DFT results

rhombohedral La<sub>3</sub>BiO<sub>6</sub> (R-3, #148) was studied in r²SCAN, where its average voltage vs. Li down to 1.5 V equals 1.81 V, its specific capacity for lithium down to 1.5 V equals 111 mAh/g, its volume expansion on discharge to 1.5 V vs. Li metal equals 8 % and its maximum relative contribution of bismuth reduction to the capacity equals 100 %.

hexagonal HfRh<sub>6</sub>Ge<sub>3</sub>P (P-6m2, #187) was studied in r²SCAN, where its total magnetic moment per atom equals 0.00 μB/atom.

tetragonal AlZrTaO<sub>6</sub> (P4<sub>2</sub>nm, #102) was studied in HSE06, where its theoretical energy band gap equals 4.41 eV.

Nb2Cu2Be15 (R-3m) was studied in r²SCAN, where its average volume per atom equals 9.2 A^3/atom.

Measurements on KF (Fm-3m) find a volume of 19.11 Å³/atom (diffraction). Within r²SCAN, KF (Fm-3m) is found to have an average volume per atom of 18.8 A^3/atom.

monoclinic LiDy<sub>6</sub>S<sub>8</sub> (C2/m, #12) was studied in r²SCAN, where its average volume per atom equals 22.0 A^3/atom.

monoclinic V<sub>5</sub>Se<sub>2</sub>S<sub>6</sub> (C2/m, #12) was studied in r²SCAN, where its bulk elastic modulus equals 71 GPa.

Within BEEF-vdW, monoclinic SrMgF<sub>4</sub> (strontium magnesium fluoride) (C2/c, #15) (compare: mixture) is found to have a DFT formation energy E<sub>form</sub> (BEEF-vdW) of -3.857 eV per atom, a Bayesian error estimate for the energy of formation (BEEF-vdW) of 0.286 eV per atom, an uncertainty in the energy above the competing-phase mixture of 6 meV/atom and a fraction of the ensemble in which it is lower in energy than the mixture of competing phases of 0.00 %.

As measured, Sc2O3 (Ia-3) has a formation enthalpy of -1908.7 kJ/mol (298 K). Gd2S3-type scandium oxide was studied in r²SCAN, where its ΔE<sub>f</sub> equals -3.71 eV per atom.

Within r²SCAN+rVV10, Pb3AsI3 (P21/m) is found to have a shear modulus of 13 GPa and an elastic modulus of 33 GPa.

Within r²SCAN, the (01-12) face of rhombohedral V<sub>3</sub>MoO<sub>6</sub> (R3, #146) is found to have a γ<sub>surf</sub> of 1.41 J/m^2.

In the lab, UO2F2 (R-3m) shows a volume of 16.03 Å³/atom (diffraction). rhombohedral UO<sub>2</sub>F<sub>2</sub> (uranyl fluoride) (R-3m, #166) was studied in r²SCAN, where its average volume per atom equals 16.6 A^3/atom.

NH4HCO2 (Pc) was studied in derived from diffusion Monte Carlo on cohesion (with LDA's fixed nodes) and from the RPA on formation and cohesion (on r²SCAN's orbitals), where its RPA underestimation of the cohesive energy equals 0.21 eV per atom.

monoclinic CuMn<sub>2</sub>O<sub>5</sub> (C2/c, #15) was studied in r²SCAN+U, where its total magnetic moment per atom equals 0.62 μB/atom.

Within r²SCAN, Np2O2S (P-3m1) is found to have an average volume per atom of 18.3 A^3/atom.

Within r²SCAN, orthorhombic ScMn<sub>2</sub>BC (Cmcm, #63) is found to have a ΔE<sub>f</sub> of -0.41 eV per atom.